Simulation summary

Formula; Symmetry; System; Functional; Remark; Result; measured
GeS4Sn; I-4, No. 82; -; GGA-PBEsol; -; "lowest optical phonon frequency at Γ (imaginary shown as negative) 76.73 cm⁻¹; mean high-frequency relative permittivity 6.007; direction-averaged n(0) 2.451; Δn (ne − no) 0.077"; -
O3SiZn; Ibam, No. 72; biaxially strained by -1.5% in the (001) plane; GGA-PBE; -; theoretical Eg (direct) 3.555 eV; -
FeGa4MnO8; F-43m, No. 216; under 9 GPa; GGA-PBEsol; doubtful; average volume per atom 9.8 Å³ per atom; -
CMo2P3Ru2; P3m1, No. 156; biaxially strained by +0.75% in the (0001) plane; PET-MAD-S 1.6 (machine-learned potential); -; average volume per atom 13.2 Å³ per atom; -
TaC; P-62m; on the lattice of TaN; GGA-PBE; -; "average nearest-neighbor distance 2.133 Å; ⟨d⟩ from the C site to its 5 NNs 2.152 Å"; -
YbZrWO6; P4mm; -; DFT-LDA; -; D(E) averaged from about 0.2 eV below to about 0.2 eV above EF 0.593 states/eV per atom; -
Mg2O4Si; P-3m1, No. 164; +2% [0001] uniaxial strain; HSE06@PBE; -; theoretical band gap 6.46 eV; unstrained Mg2O4Si (forsterite, Pnma): optical gap = 7.5 eV (single crystal, onset of absorption, possibly excitonic, band gap may be higher, optical transmission)
Mg4O8SiSn; F-43m, No. 216; -; GGA-PBEsol; without LO-TO splitting; highest optical phonon frequency at Γ 778 cm⁻¹; -
HfN2Zr; C2/m, No. 12; R-3m ordering; rev-vdW-DF2; doubtful: it includes the strain energy of another functional's geometry; E − E(C2 ordering) -3.694 meV atom⁻¹; -
In8S4SeTe3; Cmm2, No. 35; -1.5% [001] uniaxial strain; PET-MAD-S 1.6 (machine-learned potential); -; average volume per atom 28.8 Å³ per atom; -
Al2FeRh; Fm-3m, No. 225; in the LiRhAl2 lattice; GGA-PBEsol; -; "VRH Poisson's ratio 0.231; longitudinal wave speed cL in a polycrystal 6.295 km s⁻¹; polycrystalline transverse sound velocity 3.725 km s⁻¹; Debye temperature from elastic constants 517.6 K"; -
HfNbO8VZr; I-4, No. 82; -; GGA-PBEsol; -; average volume per atom 10.6 Å³ per atom; -
As2GaIn3Sb2; P3m1, No. 156; -; MACE-MPA-0 (machine-learned potential); -; lowest optical phonon frequency at Γ (imaginary shown as negative) 31.18 cm⁻¹; -
O4SiSn; Cmmm, No. 65; -; GGA-PBEsol; -; direction-averaged hole mass mh (harmonic mean) 1.350 m₀; -
N2NbTi; C2/m, No. 12; biaxially strained by -2% in the (001) plane; GGA-PBEsol; -; "longest Ti bond length in the first coordination shell 2.115 Å; out-of-plane strain ε⊥ for the (001) orientation 1.786 %"; -
wurtzite ClCu; -; +1.6% [1-100] uniaxial strain; RPBE; -; average volume per atom 21.6 Å³ per atom; unstrained ClCu (P63mc): volume = 21.25 Å³/atom (diffraction)
CuIr; P4/mmm, No. 123; -; GGA-PBE; -; "bulk resistivity × MFP, basal plane 3.999 10⁻¹⁶ Ω m²; bulk resistivity × MFP, c direction 5.995 10⁻¹⁶ Ω m²"; -
Ag2ClI; R-3m, No. 166; -; MACE-MPA-0 (machine-learned potential); -; heat of formation -0.41 eV per atom; -
TiNbO4; I-4m2; -; DFT-LDA; doubtful: it includes the strain energy of another functional's geometry; total energy with respect to the I41/a structure -48.62 meV atom⁻¹; -
Co3Fe3Ge4Li; R3m, No. 160; biaxially strained by -0.5% in the (11-20) plane; GGA-PBE; -; "lattice constant c 19.02 Å; mass per unit volume 7.738 g/cm3; average nearest-neighbor distance 2.412 Å; shortest Ge–neighbor distance in the first coordination shell 2.388 Å; longest Ge bond length in the first coordination shell 2.568 Å; out-of-plane strain ε⊥ for the (11-20) orientation 0.354 %"; -
simple cubic Bi; Pm-3m; at 3 GPa; GGA-PBE; -; "D(E) averaged from about 0.2 eV below to about 0.2 eV above EF 0.546 states/eV per atom; average Fermi velocity 17.11 10⁵ m/s"; -
Co2InSb; C2/m, No. 12; biaxially strained by -4.5% in the (100) plane; GGA-PBEsol; -; average volume per atom 15.3 Å³ per atom; -
Hf5S6Se4; P3m1; -; SevenNet-0+D3(BJ) (machine-learned potential); -; average volume per atom 22.3 Å³ per atom; -
O2PbSn; -; 2D sheet, in-plane εxx = εyy = +3.2%; WC; -; ionization potential 4.28 eV; -